Computed values

ZrNiZn2 in F-43m
functional: r2SCAN
phonon-limited resistivity at 300 K along the most conductive direction (r2SCAN): 52.40 micro-ohm cm
resistivity ratio of the least conductive to the most conductive direction at the r2SCAN level: 1
phonon-limited resistivity at 77 K from the Ziman formula (r2SCAN): 10.19 micro-ohm cm
r2SCAN phonon-limited TCR at 300 K: 0.35 % per K
electron momentum relaxation time at 300 K (Drude model): 10.5 fs
unscreened plasma frequency ω_p from the r²SCAN functional: 2.98 eV

AcSeBr in P21/c
functional: r2SCAN
mass density: 5.86 g/cm3
decomposition energy ΔE_d (compound minus competing phases): 6 meV/atom
energy of cohesion: 4.84 eV atom⁻¹

HgTe2O5 in P21
functional: r2SCAN+rVV10
lowest zone-centre optical mode frequency: 30 cm-1
ω_max(Γ) with LO–TO splitting: 785 cm-1
lowest principal static relative permittivity: 22.32

Nb2FeH2 in No. 139
functional: r2SCAN
max. atomic moment: 2.21 Bohr magnetons
magnetization: 0.00 T
absolute DOS spin polarization at E_F: 0.0 %
energy of the lowest non-ferromagnetic order relative to the ferromagnetic state: -5 meV per magnetic atom

tetragonal LiBO2
functional: r2SCAN
calculated smallest direct gap: 8.23 eV
experimental value: LiBO2 (P21/c): optical gap = 7.56 eV (vacuum-UV transmission cutoff)

CaCuN in No. 123
functional: r2SCAN
mass density: 4.26 g/cm3
decomposition energy ΔE_d (compound minus competing phases): 89 meV/atom
energy of cohesion: 4.16 eV atom⁻¹
electronic density of states at the Fermi level N(E_F): 0.15 per eV per atom

Cs2Ag3I7 in No. 6
functional: r2SCAN+rVV10 with independent particles and HSE06's gap
ε_∞ (IPA): 4.97
difference in optical absorption threshold between polarizations: 1.05 eV
maximum theoretical power conversion efficiency (PCE) of a solar absorber layer 500 nm thick: 17.0 %
α at λ = 589 nm: 0.65 per μm

LiNi4Sn5 in P-6m2
functional: r2SCAN
smallest principal value of the phonon-limited resistivity tensor at 300 K: 7.51 micro-ohm cm
ρ_max/ρ_min over crystal directions: 15.35
phonon-limited resistivity at 77 K from the Ziman formula (r2SCAN): 1.97 micro-ohm cm
r2SCAN phonon-limited TCR at 300 K: 0.354 % per K
r2SCAN Drude scattering time τ at 300 K: 14.9 fs
unscreened plasma frequency ω_p from the r²SCAN functional: 5.49 eV